Formula; Symmetry; Case; Functional; Remark; Result; experiment
monoclinic Sn5O6; P21/c; +2% [001] uniaxial strain; PBE+D3(BJ); -; theoretical energy band gap 1.5 eV; -
triclinic TiSn2HfO8; P-1; -; LDA+U; -; directional harmonic mean hole mass ⟨1/m_h*⟩⁻¹ 1.696 m_0; -
Y3Sc2InN6; P3m1; -; HSE06 hybrid DFT; -; theoretical energy band gap 1.5 eV; -
trigonal ordered Na0.5Li0.5S; P3m1; (0001) in-plane biaxial strain of +0.75%; GGA-PBEsol; -; mean atomic volume 19 A^3/atom; -
La4N3F3; P2/m; -4.5% biaxial strain in the (001) plane; r2SCAN meta-GGA; -; mean atomic volume 17 A^3/atom; -
tetragonal Si5CGe4; I-4m2; (001) in-plane biaxial strain of +1%; GGA-PBE; -; mean atomic volume 19 A^3/atom; -
monoclinic Ge2Si; C2/m; (001) in-plane biaxial strain of +1%; GGA-PBEsol; -; "a 13.25 Å; lattice parameter b 4.006 Å; length of lattice vector c 5.562 Å; theoretical density 4.316 g/cm³; average distance from each atom to its closest neighbor 2.400 Å; minimum first-shell distance around Si 2.364 Å"; -
trigonal ordered Si0.5Ge0.5; P3m1; under 2 GPa pressure; GGA-PBE; -; theoretical energy band gap 0.3 eV; Si0.5Ge0.5 (alloy, amorphous): optical gap = 1.45 eV (film, hydrogenated a-Si,Ge:H, about 50 at.% Ge, glow discharge, Tauc plot)
Si; -; -; DFT-LDA; -; "G_H 65.85 GPa; modulus of elasticity (Hill average) 161.0 GPa; relative energy E_rel (reference: R-3 structure) -134.8 meV per atom"; shear modulus = 65.97 GPa (298 K), Young's modulus = 160 GPa (diamond)
tetragonal PbTiO3; P4mm; (100) in-plane biaxial strain of -1.5%; mBJ; -; theoretical energy band gap 2.1 eV; -
CuAu-ordered GaAlAs2; P-4m2; -; optB88-vdW; -; bulk modulus B 63 GPa; -
rhombohedral TiNbNi4Al2; R-3m; -; PET-OMat-S (machine-learned potential); -; enthalpy of formation -0.5 eV per atom; -
In2GaAlAs4; P3m1; -; PET-MAD-S 1.6 (machine-learned potential); -; mean atomic volume 26 A^3/atom; -
PtNi2; P2/m; +1.5% biaxial strain in the (001) plane; GGA-PBEsol; -; mean atomic volume 12 A^3/atom; -
hexagonal HfTaFe4; P63mc; -; PET-OMat-S (machine-learned potential); -; "G_H 65.12 GPa; modulus of elasticity (Hill average) 163.1 GPa; C11 189.6 GPa; C12 52.85 GPa; C13 69.41 GPa; C33 233.4 GPa"; -
monoclinic HfSiO4; P2; -; WC; doubtful: it includes the strain energy of another functional's geometry; enthalpy of formation -3.0 eV per atom; HfSiO4 (I41/amd): formation enthalpy = -2050 kJ/mol (powder, 298 K, drop solution calorimetry)